Simulation summary

[r2SCAN] ThCr2Si2-type LaCo2P2 (space group I4/mmm) (remark: the magnetic order is undecided): largest local moment = 0.70 μB, μ0M = 0.00 T, magnitude of the spin polarisation of the Fermi-level density of states = 0.0 %, energetic preference for ferromagnetism over the lowest-lying alternative ordering = -1 meV per magnetic atom [measured: ordered moment = 0.4 μB (tetragonal, for Co), saturation moment per atom = 0.156 μB (tetragonal, magnetic measurement)]